Simulation summary

rhombohedral FeInB2O6 in R-3, Al_In, substituted fraction x = 1/4 by r²SCAN+rVV10 (remark: not the ground state) -> theoretical maximum gap around the Fermi energy 1.540 eV, theoretical energy separation between the highest filled and lowest empty states 1.540 eV
monoclinic Ga2SSeTe in Cc by DFT-HSE06 -> theoretical maximum gap around the Fermi energy 2.547 eV, theoretical energy separation between the highest filled and lowest empty states 2.547 eV
La2MoO6 in I41/acd, Ge substituting for Mo, 1 in 4 by DFT-HSE06 -> theoretical maximum gap around the Fermi energy 2.628 eV, theoretical energy separation between the highest filled and lowest empty states 1.263 eV, net spin magnetisation per cell 2 μB, maximum spin magnetic moment on a single atom 0.439 μB; vs lab value: La2MoO6 (I41/acd): optical gap 3.65 eV (at an unstated temperature, by reflection spectroscopy, on a powder)
cubic AgBC4N4 in P-43m by RS-DDH -> theoretical maximum gap around the Fermi energy 8.362 eV, theoretical energy separation between the highest filled and lowest empty states 8.362 eV
orthorhombic Co2RhRb2S4 in Fmmm, Pd_Co, substituted fraction x = 1/8 by GW (G0W0@r²SCAN) -> theoretical maximum gap around the Fermi energy 0.628 eV, theoretical energy separation between the highest filled and lowest empty states 0.628 eV
rhombohedral InLi2NaF6 in R3 by evGW0@PBEsol -> theoretical maximum gap around the Fermi energy 9.870 eV, theoretical energy separation between the highest filled and lowest empty states 9.870 eV
orthorhombic In2CdSe4 in Fmm2, Sn_In (site 2 of 2), substituted fraction x = 1/8 by DFT-PBEsol (remark: doubtful: it relaxed to a cell whose proportions differ from the given one's by over 8%) -> theoretical maximum gap around the Fermi energy 0.530 eV, theoretical energy separation between the highest filled and lowest empty states 0.000 eV; vs lab value: undoped In2CdSe4 (phase not stated): band gap 1.51 eV (indirect)
rhombohedral NiBaSe2O8 in R-3, neutral O_i, supercell of 36 atoms by DFT-HSE06 -> theoretical maximum gap around the Fermi energy 4.435 eV, theoretical energy separation between the highest filled and lowest empty states 4.435 eV, net spin magnetisation per cell 6 μB, maximum spin magnetic moment on a single atom 1.777 μB